Computed values

AlLuF6 in R-3
functional: r2SCAN+rVV10
cell volume per atom: 13 Å³ per atom

BiPbTe3 in R3m
functional: optB86b-vdW
ΔH_f: -0.2 eV atom⁻¹

Hg2Nb2O7 in I41md
functional: DFT (r2SCAN)
remark: without LO-TO splitting
highest Γ-point phonon frequency: 878 cm-1

CaCO3 in P6322
functional: DFT (r2SCAN)
electronic part of the relative permittivity (ε_el): 2.58
frequency of the lowest Γ-point optical mode: 101 cm-1
maximum zone-center phonon frequency with LO-TO splitting: 1573 cm-1
mean polar phonon frequency: 160 cm-1
measured: CaCO3 (R-3c): electronic permittivity = 2.17 (along c, infrared reflectance)

In2Hg2K in I4/mmm
functional: DFT (r2SCAN)
net magnetization: 0.0 μ_B/atom

Sn4Cu3Se2I7 in P3m1
functional: a calculation of effective masses (r2SCAN on HSE06+D3's structure, without spin-orbit coupling)
hole effective mass in the lightest direction: 0.21 m0
largest principal effective mass of holes: 20.22 m0
energy separation to the next band at the valence band maximum: 0.14 eV
closest approach in energy of the next band to the lowest conduction band in the vicinity of the CBM: 0.49 eV
minimum energy spacing between the highest and second-highest valence bands near the band edge: 0.07 eV

Cd2WO4F2 in Fmm2
functional: r2SCAN+rVV10
net magnetization: 0.0 μ_B/atom

InBaPF in R-3m
functional: DFT (r2SCAN)
net magnetization: 0.0 μ_B/atom

LuSeF in Cmcm
functional: DFT (PBE)
crystallographic density D_x: 7.12 g cm⁻³
formation energy ΔE_cp relative to the most competing phases: 30 meV per atom
cohesive energy: 5.41 eV atom⁻¹

Mg6RhAl2 in P-62m
functional: r2SCAN, from the optical spectrum
Drude plasma frequency: 5.15 eV

Ir3ThB2 in P6/mmm
functional: DFT (PBEsol)
net magnetization: 0.0 μ_B/atom

Nb4Mo2ZnSn in Pmmm
functional: DFT (r2SCAN)
crystallographic density D_x: 9.03 g cm⁻³
formation energy ΔE_cp relative to the most competing phases: 130 meV per atom
cohesive energy: 5.27 eV atom⁻¹
DOS(E_F): 0.95 per eV per atom

AlBe2CN in R3m
functional: DFT (r2SCAN)
crystallographic density D_x: 2.85 g cm⁻³
cohesive energy: 5.48 eV atom⁻¹

ZrCaTl2S4 in C2/c
functional: hybrid DFT (HSE06)
calculated min. direct gap: 2.01 eV

Ta3CaON5 in Cmcm
functional: DFT (r2SCAN)
ΔH_f: -1.6 eV atom⁻¹

Sc3Rh2Ir in P-3m1
functional: DFT (r2SCAN)
ΔH_f: -1.1 eV atom⁻¹